First-principles data

Formula; Space group; Case; experiment; Method; Remark; Result
LiSbSe2; I41/amd; under biaxial strain of -1.5% in the (100) plane; -; PET-OMat-S+D3(BJ) (machine-learned potential); -; cell volume per atom 21 Å³/atom
HfSSe; -; nanosheet; -; r²SCAN+rVV10; -; ionization potential (IP) 6.1 eV
W3MoS8; P-6m2; -; Mo0.25W0.75S2 (alloy, P63/mmc): band gap = 2.27 eV (1 layer, 300 K, scanning tunnelling spectroscopy); GFN1-xTB (tight binding); doubtful: it relaxed to a cell whose proportions differ from the given one's by over 8%; calculated minimum direct band gap 1.076 eV
BaEu2Ir4Si16; I4/mmm; -; -; PBE+U; -; formation enthalpy -0.4 eV per atom
Ga2TeSe; R3m; -; -; PET-OMAD-S+D3(BJ) (machine-learned potential); without LO-TO splitting; highest-frequency Γ mode without LO–TO splitting 294 cm⁻¹
CrOCl; -; nanosheet; -; RPBE+U; -; magnetic moment per atom 1.0 μB/atom
CdS; P63/mmc; uniaxial strain ε = +1% along [11-20]; CdS (F-43m): highest zone-centre phonon = 246 cm⁻¹ (film, 4.1 nm, 100 K, in situ resonant Raman); DFT (PBEsol); without LO-TO splitting; highest-frequency Γ mode without LO–TO splitting 263 cm⁻¹
MgGeO3; I4/mcm; -; MgGeO3 (ilmenite, R-3): density = 4.97 g/cm³; DFT (PBE); -; "crystal density 4.851 g cm⁻³; average nearest-neighbor distance 1.954 angstrom; unit cell dimension a 5.184 angstrom; c lattice constant 7.384 angstrom; mean distance between the germanium site and the 6 closest atoms 1.896 angstrom"
Nb2CN; Imma; -; -; PET-OMAD-S (machine-learned potential); -; cell volume per atom 11 Å³/atom
ZrWS4; P-6m2; under biaxial strain of +1% in the (0001) plane; -; PBE+D3(BJ); doubtful: the average over energy may be far from the value at the Fermi level itself, and can even change the other way; near-Fermi-level density of states (DOS, window half-width ≈ 0.2 eV) 0.200 states/eV per atom
GaAl3O6; R3; strained +4.5% in shear between [11-20] and [1-100]; GaAl3O6 (alloy, R-3c): band gap = 7.88 eV (film, XPS energy-loss onset); PBE+D3(BJ); -; calculated bandgap energy 4.8 eV
CsCl-type RuSi; Pm-3m; +1.5% biaxial strain in the (110) plane; -; PW91; -; cell volume per atom 13 Å³/atom
CsPt2Se3; R-3m; cell parameters taken from CsPt2S3; -; BLYP; -; effective mass of electrons 0.43 m0
Co2Pd; P-3m1; under biaxial strain of -0.75% in the (0001) plane; -; DFT-LDA; -; cell volume per atom 12 Å³/atom
Mg3MnO4; Pm-3m; under biaxial strain of -2% in the (001) plane; -; DFT (PBEsol); doubtful; calculated bandgap energy 1.0 eV
RhAgCuIn; Pmmm; -; -; DFT (PBEsol); -; "near-Fermi-level density of states (DOS, window half-width ≈ 0.2 eV) 0.233 states/eV per atom; average vF 6.876 10⁵ m/s"
RbZn2AsSe; I-4m2; -; -; r²SCAN+D3(BJ); doubtful: the gap is so narrow that the bands may be crossed or inverted; calculated minimum direct band gap 0.128 eV
Ga5AlP6; P3m1; -; -; HSE06@PBE; -; calculated bandgap energy 2.2 eV
SnGe3; P63mc; -3% uniaxial strain along [0001]; -; PET-OMat-S (machine-learned potential); -; "strain-induced change in total energy 7.707 meV/atom; axial stress under uniaxial loading (tensile positive) -3.144 GPa"
Hf3ZrN2; Imma; -; -; DFT (PBEsol); doubtful: it includes the strain energy of another functional's geometry; formation enthalpy -1.4 eV per atom
Ba3Cd2As4; C2/m; uniaxial strain ε = -1.2% along [010]; -; DFT (PBE); -; "strain-induced change in total energy 0.841 meV/atom; axial stress under uniaxial loading (tensile positive) -0.683 GPa"
wolframite-type ScNbO4; -; under biaxial strain of -1% in the (001) plane; -; r2SCAN meta-GGA; -; "strain-induced change in total energy 2.590 meV/atom; mean in-plane stress (negative in compression) -3.163 GPa"
GaAlP2; R3m; (0001)-plane biaxial strain: -3.6%, cell clamped out of plane; -; DFT-LDA; -; "strain-induced change in total energy 38.91 meV/atom; mean in-plane stress (negative in compression) -9.393 GPa"
BiNbO4; P-4m2; -; -; DFT (PBEsol); doubtful; effective mass of electrons 0.71 m0
ScLaCrGa6; F-43m; -; -; DFT (PBE); -; formation enthalpy -0.4 eV per atom
BiNbBr8; C2/m; (001)-plane biaxial strain: +1.5%, cell clamped out of plane; -; HSE06@PBE; -; calculated minimum direct band gap 1.430 eV
In4AsP3; P-43m; -; -; DFT-LDA; -; formation enthalpy -0.2 eV per atom
In2Ga3ScN6; P3m1; -; -; PET-OMAD-S (machine-learned potential); -; "arithmetic mean of the Voigt and Reuss shear moduli 65.44 GPa; Young's modulus (Voigt–Reuss–Hill average) 171.7 GPa; elastic stiffness constant C11 245.3 GPa; elastic stiffness constant C12 109.9 GPa; elastic stiffness constant C13 96.21 GPa; elastic stiffness constant C33 276.2 GPa"
V4CN3; P3m1; -; -; DFT-LDA; -; near-Fermi-level density of states (DOS, window half-width ≈ 0.2 eV) 0.773 states/eV per atom
CoTi2O4; Fd-3m; -; -; r2SCAN meta-GGA; -; maximum local spin moment 2.460 Bohr magnetons
TaSe2; R-3m; -; TaSe2 (P63/mmc): volume = 21.67 Å³/atom (diffraction); DFT-LDA; -; cell volume per atom 21 Å³/atom
WS2; P63/mmc; under biaxial strain of -1.2% in the (0001) plane; WS2 (P63/mmc): band gap = 1.3 eV (single crystal, p-type); HSE06@PBE; -; calculated bandgap energy 1.4 eV